Calculated properties

Task: estimate the PBE+D3(BJ) result for AlTaCl8 in #3 (remark: doubtful).
Answer: orientationally averaged effective hole mass (harmonic average) 4.871 m_0

Q: What does GGA-PBE give for TaVN2 in Pmm2 (remark: without LO-TO splitting)?
A: The highest phonon wavenumber at q = 0 (without LO–TO splitting) is 628 cm-1.

Task: estimate the GGA-PBEsol result for AgCuIn4 in I422 (-3% biaxial strain in the (110) plane, other dimensions held).
Answer: average nearest-neighbor distance 2.752 Å, minimum first-shell coordination distance d_min of Cu 2.592 Å and longest Cu–X distance (X = first-shell neighbor) 2.854 Å

Q: What does WC give for ordered Ti0.5Zr0.5O2 in #125?
A: The computed energy band gap is 2.9 eV.
Experimentally, Ti0.5Zr0.5O2 (alloy, Pbcn) has a band gap of 3.65 eV (diffuse reflectance at room temperature).

Q: What does GGA-PBEsol give for Zr10Pb7 in #162?
A: The mean atomic volume is 23 Å³ per atom.

Q: What does GGA-PBEsol give for aluminum tantalate in #36 (biaxially strained by +2.25% in the (001) plane) (remark: doubtful)?
A: The electron effective mass m* is 2.36 m_0.

Q: What does r²SCAN+rVV10 give for Ti2Ru2AsP in P-6 (on the lattice of Hf2Ru2AsP)?
A: The computed energy band gap is 0.0 eV.

Q: What does r²SCAN give for BaTe2 in I4/mcm (-1% biaxial strain in the (001) plane)?
A: The mean atomic volume is 39 Å³ per atom.

Task: estimate the PET-OMat-S (machine-learned potential) result for InAlN2 in P3m1 (+1.5% biaxial strain in the (0001) plane).
Answer: ΔE vs. the undeformed cell 5.202 meV atom⁻¹ and average of the two in-plane principal stresses (tension taken as positive) 4.111 GPa

Q: What does GGA-PBE give for CdZnGa4O8 in #216 (uniaxial strain ε = +2.4% along [110]) (remark: doubtful)?
A: The orientationally averaged effective hole mass (harmonic average) is 2.041 m_0.

Task: estimate the GGA-PBEsol result for zinc-blende boron nitride (uniaxial strain ε = -1.5% along [111]).
Answer: mean atomic volume 6 Å³ per atom
In experiments on unstrained BN (F-43m), the volume is 5.91 Å³/atom (diffraction).

Q: What does LDA (VWN) give for ordered PbS0.5Se0.5 in #129 (remark: doubtful: the gap is so narrow that the bands may be inverted)?
A: The orientationally averaged effective hole mass (harmonic average) is 0.114 m_0.

Q: What does PBE+U give for Sr3CoNiO6 in #167?
A: The E_form is -2.3 eV atom⁻¹.

Task: estimate the GGA-PBEsol result for CuIn2AsS2 in I-4m2 (on the lattice of CuIn2SbS2) (remark: doubtful: differences from other cells or methods may come from unequal k-meshes, smearings or other settings).
Answer: lowest zone-centre optic mode frequency (negative when imaginary) 51.24 cm-1

Q: What does LDA give for VMoSTe3 in #156 (constrained to the WMoSTe3 lattice)?
A: The largest on-site spin moment is 0.752 Bohr magnetons.

Task: estimate the HSE06@PBE result for a nanosheet of zinc tungstate.
Answer: E_vac − E_VBM 9.0 eV

Q: What does GGA-PBE give for VMn2Al in P4/mmm (remark: doubtful)?
A: The density of states within about 0.4 eV of the Fermi energy is 0.645 states/eV per atom, the largest on-site spin moment is 1.480 Bohr magnetons and the ΔE relative to the Fm-3m configuration is 27.76 meV atom⁻¹.
In the lab, VMn2Al (L21, Fm-3m) shows an ordered moment of 1.5 μB (for Mn, 298 K, neutron powder diffraction).

Task: estimate the optB88-vdW result for LiAgCl2 in R-3m (-0.8% uniaxial strain along [1-100]).
Answer: mean atomic volume 20 Å³ per atom

Task: estimate the GGA-PBE result for ordered Rb0.5K0.5Cl in #123 (uniaxial strain ε = +1.5% along [100]).
Answer: mean atomic volume 35 Å³ per atom

Q: What does GGA-PBEsol give for TiCo2NiSi2 in #26 (uniaxial strain ε = -1.5% along [100])?
A: The unit-cell parameter a is 3.464 Å, the unit cell dimension b is 7.624 Å, the length of lattice vector c is 5.184 Å, the mass per unit volume is 6.807 g/cm3, the average nearest-neighbor distance is 2.345 Å and the minimum first-shell coordination distance d_min of Ti is 2.485 Å.

Task: estimate the PBE+D4 result for Cd5ZnS3Se3 in #156.
Answer: orientationally averaged effective hole mass (harmonic average) 0.273 m_0

Q: What does MACE-MPA-0 (machine-learned potential) give for Cu2MnHfS4 in I-42m (remark: not the ground state)?
A: The bulk modulus B is 70 GPa.

Task: estimate the SevenNet-l3i5 (machine-learned potential) result for NiCu2Al2 in #160.
Answer: E_form -0.2 eV atom⁻¹

Task: estimate the PBE+U result for La3Ni5SiO14 in P3.
Answer: unit-cell parameter a 8.007 Å and length of lattice vector c 5.196 Å